First-principles data

Crystal; Symmetry; Functional; V/N [Å3/atom]; experiment
ScIr2; P63/mmc; DFT-r2SCAN; 16.5; ScIr2 (Fd-3m): volume 16.53 Å³/atom (diffraction)
Au2Ga4SrY; #38; DFT-r2SCAN; 20.0; -
Mg3Pt2Zr; #26; DFT-r2SCAN; 18.7; -
BiHfZr; #129; DFT-r2SCAN; 23.5; -
BaGeMg2Zn; #107; DFT-r2SCAN; 25.2; -
Y7AsS5; Cmcm; DFT-r2SCAN; 22.3; -
AmCsNb2O7; #26; DFT-r2SCAN; 15.3; -
lead(II) titanate; #9; DFT-r2SCAN; 14.9; PbTiO3 (P4mm): volume 12.66 Å³/atom (90 K, diffraction)